- Cd2 Mn1 Te4 Zn1 (Cm): r2SCAN meta-GGA max. atomic spin moment ms 4.310 μB
- Ca1 La1 O7 V3 (P21): r2SCAN meta-GGA max. atomic spin moment ms 1.860 μB
- Cu1 Mn1 O2 (P-1), +3% uniaxial strain along [001]: DFT (PBE) max. atomic spin moment ms 3.547 μB, strain energy Es 5.628 meV per atom, uniaxial stress (+ tensile, − compressive) 5.577 GPa [measured: unstrained Cu1 Mn1 O2 (triclinic, magnetically ordered, P-1): ordered moment = 3.05 μB (powder, for Mn, earlier neutron diffraction)]
- F9 Mn2 Rb3 Zn1 (P63/mmc): PBE+U max. atomic spin moment ms 4.660 μB
- Cu1 F4 In1 (Cmmm), +5.4% shear strain between [010] and [100]: r2SCAN meta-GGA max. atomic spin moment ms 0.149 μB
- LaCuCr3O8 (P3m1): PBE+U max. atomic spin moment ms 2.630 μB
- Mn4SeTe3 (P4mm), -1% biaxial strain in the (001) plane: r2SCAN+rVV10 max. atomic spin moment ms 3.990 μB
- ilmenite-type MnGeO3 (R-3), +2.4% biaxial strain in the (0001) plane: DFT (PBE) max. atomic spin moment ms 4.778 μB [measured: unstrained MnGeO3 (R-3): ordered moment = 4.6 μB (for Mn, 4.2 K, time-of-flight neutron powder diffraction)]
- Ca1 Co1 F6 Mg1 (P-31c): r2SCAN meta-GGA max. atomic spin moment ms 2.770 μB
- Li5 Mn5 Ni2 O12 (C2): PBE+U max. atomic spin moment ms 4.470 μB
- monoclinic MnSb2S4, +1.5% biaxial strain in the (001) plane, other dimensions held: rev-vdW-DF2 max. atomic spin moment ms 4.216 μB, strain energy Es 3.065 meV per atom, average in-plane stress (σxx + σyy)/2 (tensile > 0) 1.495 GPa
- Cr1 N3 Nb1 Ti1 (P-3m1): HSE06 hybrid DFT max. atomic spin moment ms 2.647 μB